{"formula": "ordered Ga0.5Al0.5As0.5P0.5", "sg": "Pmm2", "case": "P = 1.5 GPa", "xc": "DFT (PBEsol)", "volume per atom [A^3/atom]": 21.1}
{"formula": "AlGa2N3", "sg": "P3m1", "xc": "DFT (PBE)", "conduction-band effective mass [m₀]": 0.22}
{"formula": "ordered Zn0.75Hg0.25Te", "sg": "P-43m", "case": "P = 2 GPa", "xc": "DFT (PBEsol)", "volume per atom [A^3/atom]": 28.4}
{"formula": "TiCo2Ta", "sg": "P4/mmm", "case": "+3.6% shear strain between [001] and [110]", "xc": "SevenNet-0 (machine-learned potential)", "remark": "doubtful: it relaxed to a cell whose proportions differ from the given one's by over 8%", "energy relative to the unstrained structure [meV/atom]": 2.320, "shear stress component [GPa]": 1.479}
{"formula": "CuY2KS4", "sg": "Cmcm", "xc": "r²SCAN+rVV10", "formation energy per atom [eV per atom]": -2.01}
{"formula": "LiNbO3", "sg": "C2/m", "case": "+0.8% uniaxial strain along [100]", "measured": "unstrained LiNbO3 (R3c): volume 10.63 Å³/atom (293 K, diffraction)", "xc": "DFT (PBEsol)", "volume per atom [A^3/atom]": 12.0}
{"formula": "ordered PbSe0.5Te0.5", "sg": "R-3m", "case": "biaxially strained by +1% in the (0001) plane", "xc": "r2SCAN meta-GGA", "remark": "without LO-TO splitting", "ω_max(Γ) [cm-1]": 122}
{"formula": "ordered Ga0.5In0.5N", "sg": "P4/nmm", "measured": "Ga0.5In0.5N (alloy, wurtzite, P63mc): band gap 1.75 eV (film, 295 K, optical absorption)", "xc": "r2SCAN meta-GGA", "theoretical lowest direct bandgap [eV]": 1.237}